Calculated properties

According to r2SCAN+U, Ti$_2$VO$_4$ (C2/c) has a largest atomic magnetic moment of 2.12 μB and a magnetisation μ$_{0M}$ of 0.00 T.
According to derived from the RPA on the spins' coupling (on r2SCAN+U's orbitals), KNiPO$_4$ (Pna2$_1$) (remark: too small to rank the orders) has an energy gain of the best antiparallel spin arrangement over parallel alignment in the random phase approximation of 4.5 meV per magnetic atom.
At the r2SCAN meta-GGA level, UCo$_5$ (R$\bar{3}$m) shows a net magnetization of 0.82 μB per atom.
At the DFT (PBEsol) level, a (221)-oriented A15 Ti$_3$Au surface shows an E$_{vac}$ − E$_F$ of 3.73 eV.
At the diffusion Monte Carlo on cohesion (with LDA's fixed nodes, against r2SCAN) level, NaSi$_2$O$_4$(OH) (C2/m) shows a DMC correction to the cohesive energy of -0.02 eV per atom.
At the r2SCAN+rVV10 level, AsSCl (P2$_1$/c) shows a crystallographic density D$_x$ of 3.19 g/cc, an energy relative to competing phases of 6 meV/atom and a cohesive energy of 2.98 eV per atom.
At the r2SCAN+U level, SrCrF$_4$ (I4/mcm) shows an E$_f$ of -3.50 eV per atom.
At the r2SCAN+rVV10 level, ScI$_2$Cl (C2/m) shows an E$_f$ of -1.77 eV per atom.
At the r2SCAN meta-GGA level, YNiAl$_5$ (Cmcm) shows a crystallographic density D$_x$ of 3.62 g/cc, an energy relative to competing phases of 239 meV/atom, a cohesive energy of 4.10 eV per atom and an electronic density of states at the Fermi level N(E$_F$) of 0.50 per eV per atom.
According to AFQMC on cohesion (against r2SCAN), Tl$_2$HgSiSe$_4$ (I$\bar{4}$2m) has a ΔE$_{coh}$ (AFQMC − DFT) of 0.12 eV per atom.
According to the RPA on the bulk modulus (on r2SCAN's orbitals), ordered Mg$_{0.5}$Hg$_{0.5}$Te (R3m) has a random phase approximation (RPA) bulk modulus B of 41 GPa.
At the the RPA on the spins' coupling (on r2SCAN+U's orbitals) level, orthorhombic HoFeO$_3$ shows a FM stabilisation energy in the random-phase approximation (RPA) of -182 meV per magnetic atom and a RPA superexchange coupling across one anion of -30.3 meV.
At the r2SCAN meta-GGA level, Mg$_2$CdTeSe$_2$ (Cmc2$_1$) shows an E$_f$ of -1.13 eV per atom.
According to r2SCAN meta-GGA, Sr6Nb7O21 (R-3) has a shear modulus G of 100 GPa and a Young's modulus of 256 GPa.
According to HSE06 hybrid DFT, InGeTe3 (P-31m) has a theoretical bandgap of 1.05 eV.
At the r2SCAN meta-GGA level, Sc2TiN3 (P-3m1) shows a theoretical bandgap of 0.00 eV.
At the r2SCAN meta-GGA level, NbCoSi (Pnma) shows an incompressibility of 235 GPa.
At the r2SCAN meta-GGA level, TiSnO$_4$ (Cmmm) shows a net magnetization of 0.00 μB per atom.
At the r2SCAN meta-GGA level, FeAl6Si2 (P-62m) shows a crystallographic density D$_x$ of 3.33 g/cc, an energy relative to competing phases of 94 meV/atom, a cohesive energy of 3.97 eV per atom and an electronic density of states at the Fermi level N(E$_F$) of 0.19 per eV per atom.
At the r2SCAN+U level, Sr$_2$NiWO$_6$ (I4/m) shows a largest atomic magnetic moment of 1.71 μB, a magnetisation μ$_{0M}$ of 0.00 T and an energy by which FM order is favored over the best competing order of -13 meV per magnetic atom. In the lab, Sr2NiWO6 (I4/m) shows an ordered moment of 1.9 μB (for Ni, give or take 0.2, at 1.5 K, by neutron diffraction, on a powder).
According to r2SCAN meta-GGA, Ag$_2$F$_5$ (P$\bar{1}$) has a theoretical minimum direct band gap of 0.54 eV.
According to r2SCAN meta-GGA, La2PtZn (P21/m) has a net magnetization of 0.00 μB per atom.
According to r2SCAN meta-GGA, perovskite YCrO$_3$ has a maximum altermagnetic spin splitting of 0.10 eV, an average altermagnetic spin splitting of 0.016 eV and an energy of the lowest non-altermagnetic order relative to the lowest altermagnetic order of 4.4 meV per magnetic atom.
According to r2SCAN+U, Cu2OF2 (Fddd) has a theoretical minimum direct band gap of 2.41 eV.